hybrid DFT (HSE06) gives SrCoTeO5 (C2/c) a highest spin magnetic moment among all atomic sites of 2.600 μ_B.
WC predicts that Cr3W4CN6 (P3m1) has a N(E) within ~0.4 eV of E_F of 0.622 states/eV per atom.
optPBE-vdW predicts that Rh3CuAl4 (Pmmm) has a N(E) within ~0.4 eV of E_F of 0.363 states/eV per atom.
MACE-MPA-0 (machine-learned potential) predicts that Sc5ZrN6 (C2/m) has a VRH shear modulus G of 167.1 GPa, a VRH-averaged elastic modulus E of 394.4 GPa, an isotropic Poisson ratio (VRH) of 0.180, a polycrystalline longitudinal elastic wave velocity v_l of 9.464 km s⁻¹, a transverse elastic wave velocity in the polycrystal of 5.913 km s⁻¹ and a Debye temperature derived from elastic moduli of 857.2 K.
DFT (PBEsol) gives Mn substituting for Co (12-fold site) in YCo9Si2 (I41/amd) (1 in 18) a substitutional energy of -0.2 eV.
OFR2 gives the (100) surface of Nb2W2Mo3 (C2/m) (14.9 Å film) (remark: doubtful: it includes the strain energy of another functional's geometry) a γ_surf of 3.3 J/m².
HISS gives the inverse Heusler Mn2CoGa(110) surface (4.0 Å film) a theoretical band gap of 0.0 eV. When bulk Mn2CoGa (F-43m) is measured, the band gap is 0 eV (metallic, no gap).
hybrid DFT (HSE06) gives the Bi3AsS3(010) surface (P21/m) (6.2 Å film) a mean nearest-neighbour (NN) spacing of 2.607 Å, a distance between the top and bottom atomic planes of the slab of 4.127 Å and a shortest interatomic contact of 2.360 Å.